{"formula": "rutile lead dioxide", "xc": "DFT (PBEsol)", "remark": "without LO-TO splitting", "highest zone-center phonon [cm-1]": 613, "experimental value": "highest zone-centre phonon 653 cm⁻¹ (Raman)"}
{"formula": "Fe2MnNiB4", "sg": "Pm, No. 6", "xc": "MACE-MPA-0 (machine-learned potential)", "lowest optical phonon at the zone centre (negative if imaginary) [cm⁻¹]": 143.9}
{"formula": "MnFePtNi9", "sg": "P4mm, No. 99", "case": "(110)-plane biaxial strain: +2%, cell clamped out of plane", "xc": "DFT (PBE)", "density of states within about 0.4 eV of the Fermi level [states/eV per atom]": 1.158, "spin polarisation near the Fermi level [%]": -45.41, "largest spin moment on one atom [μB]": 3.454, "energy relative to the unstrained cell [meV/atom]": 12.43, "mean in-plane stress, positive in tension [GPa]": 8.164}
{"formula": "fcc Ir", "sg": "Fm-3m", "xc": "DFT (PBEsol)", "density of states within about 0.2 eV of the Fermi level [states/eV per atom]": 0.895, "mean Fermi velocity [10⁵ m/s]": 8.080, "shear modulus (Hill average) [GPa]": 243.7, "Young's modulus (Hill average) [GPa]": 604.5, "elastic constant C11 [GPa]": 643.0, "elastic constant C12 [GPa]": 260.2, "experimental value": "shear modulus 209 GPa (polycrystal, 298 K), Young's modulus 524 GPa (fcc), C11 599.47 GPa (single crystal, 298 K), C12 242 GPa (fcc, 298 K)"}
{"formula": "Ge2ZrHfO6", "sg": "P4/mmm", "xc": "SevenNet-l3i5 (machine-learned potential)", "volume [Å³/atom]": 14}
{"formula": "Sc5InN6", "sg": "P-3m1", "xc": "hybrid DFT (HSE06)", "computed smallest direct gap [eV]": 2.365}
{"formula": "BaNaAgSnSe4", "sg": "C2, No. 5", "case": "at 4 gigapascals", "xc": "PET-OMat-S (machine-learned potential)", "volume [Å³/atom]": 27}
{"formula": "RbLaS2", "sg": "R-3m, No. 166", "case": "(0001) in-plane biaxial strain of -2%", "xc": "PET-OMat-S (machine-learned potential)", "remark": "without LO-TO splitting", "highest zone-center phonon [cm-1]": 243}
{"formula": "W4S5Se3", "sg": "Pm", "case": "Pm order with 45% unlike pairs", "xc": "SCAN", "computed smallest direct gap [eV]": 1.353}
{"formula": "TaZrSi2", "sg": "Pmc2_1, No. 26", "xc": "DFT (r2SCAN)", "density of states within about 0.2 eV of the Fermi level [states/eV per atom]": 0.412}
{"formula": "ordered Mg0.25Zn0.75O", "sg": "P3m1, No. 156", "case": "under uniaxial strain of -1% in the [0001] direction", "xc": "DFT (PBEsol)", "remark": "doubtful: the differences between the cells may be largely numerical noise or rounding", "electron effective mass [m_e]": 0.20}
{"formula": "ZnGa2", "sg": "P4/mmm, No. 123", "case": "in the CuGa2 lattice", "xc": "DFT (PBE)", "mean distance to the nearest neighbour [Å]": 2.503, "mean distance from the Zn site to its 12 nearest neighbours [Å]": 2.722}
{"formula": "cubic HfO2", "sg": "Fm-3m", "case": "at 4 GPa", "xc": "hybrid DFT (HSE06)", "computed smallest direct gap [eV]": 5.470, "experimental value": "HfO2 (phase not stated) at ambient pressure: smallest direct gap 5.9 eV"}
{"formula": "PbAs2S2Te2", "sg": "R-3m, No. 166", "xc": "rVV10", "hole mass (harmonic mean over directions) [m_e]": 0.224, "shear modulus (Hill average) [GPa]": 23.40, "Young's modulus (Hill average) [GPa]": 58.80, "elastic constant C11 [GPa]": 91.58, "elastic constant C12 [GPa]": 23.69}
{"formula": "CaGa4O7", "sg": "C2/c, No. 15", "case": "(001) in-plane biaxial strain of +2%", "xc": "GFN1-xTB (tight binding)", "energy relative to the unstrained cell [meV/atom]": 4.616, "mean in-plane stress, positive in tension [GPa]": 2.688}
{"formula": "Ge2BiSb3Te8", "sg": "Cm", "case": "at 4.5 GPa", "xc": "PET-OMat-S (machine-learned potential)", "volume [Å³/atom]": 28}
{"formula": "TaSi4C5", "sg": "R3m, No. 160", "xc": "GFN1-xTB (tight binding)", "density of states within about 0.2 eV of the Fermi level [states/eV per atom]": 0.375}
{"formula": "HfTi2NiSi4", "sg": "Pm, No. 6", "case": "(010)-plane biaxial strain: -3%, cell clamped out of plane", "xc": "DFT (PBEsol)", "density of states within about 0.2 eV of the Fermi level [states/eV per atom]": 0.482, "energy relative to the unstrained cell [meV/atom]": 30.96, "mean in-plane stress, positive in tension [GPa]": -12.17}
{"formula": "HfSiO4 (hafnium silicate)", "sg": "C2, No. 5", "case": "at 4 gigapascals", "xc": "vdW-DF-cx", "electron effective mass [m_e]": 2.06}
{"formula": "chalcopyrite silver aluminum selenide", "xc": "DFT (PBE)", "lattice constant a [Å]": 6.029, "lattice constant c [Å]": 11.12, "density [g/cm³]": 4.810, "mean distance to the nearest neighbour [Å]": 2.488, "experimental value": "a = 5.968 Å, density 5.07 g/cm³ (chalcopyrite, X-ray)"}
{"formula": "Pt2NiCu9", "sg": "P4/mmm, No. 123", "case": "[001], [100] shear strain component = +2.4%", "xc": "DFT (PBEsol)", "energy relative to the unstrained cell [meV/atom]": 1.962}
{"formula": "NbTe2 (niobium ditelluride)", "case": "atomically thin sheet", "xc": "DFT (LDA)", "work function [eV]": 4.8}
{"formula": "GaAl2B3N6", "sg": "Cm, No. 8", "case": "+1.5% axial strain along [010] at fixed cross-section", "xc": "vdW-DF-C09", "energy relative to the unstrained cell [meV/atom]": 3.904, "uniaxial stress, positive in tension [GPa]": 9.139}
{"formula": "Sn3S5Se", "sg": "P3m1, No. 156", "case": "(0001)-plane biaxial strain: -2.25%, cell clamped out of plane", "xc": "r2SCAN+D3(BJ)", "electron effective mass [m_e]": 0.35}